DFT results

| compound | symmetry | case | experiment | theory | remark | result |
|---|---|---|---|---|---|---|
| BiSbSeTe2 | R3m, #160 | two-dimensional (2D) nanosheet, thickness of 3 layers | - | HSE06@PBE | - | calculated bandgap 0.49 eV |
| MoTiSrBa2O8 | R3m, #160 | - | - | DFT (PBEsol) | - | density 5.020 g cm⁻³; ⟨dNN⟩ 1.949 Å; lattice parameter a 5.862 Å; unit-cell edge length c 21.14 Å; average distance d_avg from Sr to the 4 nearest atoms 2.579 Å |
| (1 1 0)-oriented CaH2 surface | Fm-3m, #225 | film 22.8 angstroms in thickness | - | r2SCAN meta-GGA | - | CBM depth below vacuum 2.10 eV |
| Y4AsO4Cl | P2/m, #10 | - | - | SevenNet-l3i5+D3(BJ) (machine-learned potential) | - | formation energy from the elements -3.07 eV/atom |
| (0 1 0)-oriented monoclinic KO3Cl surface | P21/m, #11 | film 5.6 angstroms in thickness | - | PBE0@PBE | - | IP 8.37 eV |
| Ga2InScO6 | R3, #146 | Sn dopant on an In site (Sn_In), 1-in-4 replacement | - | vdW-DF2 | doubtful: it includes the strain energy of another functional's geometry | ΔE_sub 1.22 eV |
| MgO | - | Sb dopant on a Mg site (Sb_Mg), 1-in-16 replacement | - | DFT-LDA | doubtful: the moment doesn't fit the electron count, so bands are partly filled on this k-mesh | cell spin magnetic moment 0.717 μB; maximum atom-resolved spin moment 0.219 μB |
| B2 RhAl | Pm-3m | (110) surface, 8.5 Å film | - | DFT (PBE) | - | work function Φ 4.81 eV |
| ordered W0.5Mo0.5STe | P-6m2, #187 | I dopant on a Te site (I_Te), 12.5% I doping | - | rev-vdW-DF2 | - | lattice parameter a 3.357 Å; unit-cell edge length c 13.06 Å; mean dopant–neighbour distance over the 3 closest atoms 2.743 Å; atomic volume change ΔΩ/Ω0 -0.304 % |
| ordered WSSe0.5Te0.5 | P3m1, #156 | Nb dopant on a W site (Nb_W) (next to 3 S and 3 Te), 1-in-8 replacement | - | PET-OMat-S+D3(BJ) (machine-learned potential) | - | ΔE_sub -1.04 eV |
| MnP | - | (001) slab, ~9 Å thick, outermost P replaced by As | - | DFT (PBEsol) | - | calculated bandgap 0.00 eV |
| (11-20)-oriented PbCaTe2 surface | R-3m, #166 | film 4.5 angstroms in thickness | - | RPBE | - | IP 5.00 eV |
| Li2Fe2CS | P4mm | - | - | DFT (PBEsol) | doubtful | density of states within about 0.4 eV of the Fermi energy 0.471 states/eV per atom |
| ordered BiSb3Se0.5S0.5Te5 | Pm, #6 | - | - | revPBE+D3(BJ) | - | formation energy from the elements -0.19 eV/atom |
| ordered WS1.5Se0.5 | Pm, #6 | two-dimensional (2D) nanosheet, thickness of 2 layers | - | GLLB-SC | - | calculated minimum direct energy gap 1.828 eV |
| ordered Sn0.25Ge0.75Se | - | two-dimensional (2D) nanosheet | - | revTPSS | doubtful | CBM depth below vacuum 3.42 eV |
| Sb4S3SeTe2 | - | sheet | - | DFT (PBE) | doubtful | IP 5.14 eV |
| CsCl-type TiRu | - | Zn dopant on a Ti site (Zn_Ti), 25% Zn doping | - | DFT-LDA | - | density of states within about 0.4 eV of the Fermi energy 0.603 states/eV per atom |
| SnSbPS6 | R3, #146 | - | - | PBEsol+D3(BJ) | - | calculated largest energy gap near the Fermi level 0.654 eV; calculated occupied-unoccupied gap 0.654 eV |
| Y3LaO6 | P3m1, #156 | Zr dopant on an Y site (Zr_Y) (site 1 of 3), 1-in-12 replacement | - | r2SCAN meta-GGA | doubtful: the moment doesn't fit the electron count, so bands are partly filled on this k-mesh | cell spin magnetic moment 0.834 μB; maximum atom-resolved spin moment 0.128 μB |
| (0 1 0)-oriented Al5Cu4Ag surface | Cm, #8 | film 4.1 angstroms in thickness | - | PET-OMat-S (machine-learned potential) | - | surface energy γ 1.10 J/m² |
| HfCa6O8 | Fm-3m, #225 | neutral O self-interstitial (O_i), 30-atom cell, chemical potentials of the pure elements | - | DFT (PBEsol) | - | formation energy 0.79 eV |
| (0 0 1)-oriented W2Ta surface | Fmmm, #69 | film 6.7 angstroms in thickness | - | DFT-LDA | - | density of states within about 0.2 eV of the Fermi energy 0.949 states/eV per atom |
| ordered Hf0.5Zr0.5SeTe | Pm, #6 | two-dimensional (2D) nanosheet, thickness of 2 layers | - | DFT-LDA | doubtful | work function Φ 5.19 eV |
| In2Al2P3As | Amm2 | neutral As-on-Al antisite (next to 4 P), 32-atom cell, from the pure elements | - | DFT-LDA | doubtful: it includes the strain energy of another functional's geometry | formation energy 2.39 eV |
| GaS | R-3m, #166 | neutral Ga-site vacancy (V_Ga), +2.4% biaxial strain in the (0001) plane, 52-atom supercell | GaS (3-layer polytype, R-3m): band gap 2.55 eV (film, room-temperature photoluminescence) | PBEsol+D3 | - | calculated largest energy gap near the Fermi level 0.982 eV; calculated occupied-unoccupied gap 0.000 eV |
| ε-FeSi-type NiSi | - | neutral Ni-site vacancy (V_Ni), 32-site supercell, μ_Ni at the Ni-rich limit | - | DFT (PBEsol) | - | formation energy 1.20 eV |
| CoNiSi2 | P21 | - | - | MACE-MPA-0 (machine-learned potential) | - | V/N 10.9 A^3/atom |
| Pd2Co3 | C2/m | - | - | DFT (PBE) | - | calculated bandgap 0.00 eV |
| Rb2SbCl6 | Fm-3m | (111) surface, 11.7 Å film | - | optB88-vdW | doubtful: it includes the strain energy of another functional's geometry | surface energy γ 0.19 J/m² |
| (1 0 0)-oriented ZnCdMgO3 surface | Imm2, #44 | film 8.3 angstroms in thickness | - | DFT-LDA | - | IP 5.89 eV |
| ordered Sc0.5Al0.5N | P4/mmm, #123 | - | - | DFT (PBEsol) | - | V/N 9.9 A^3/atom |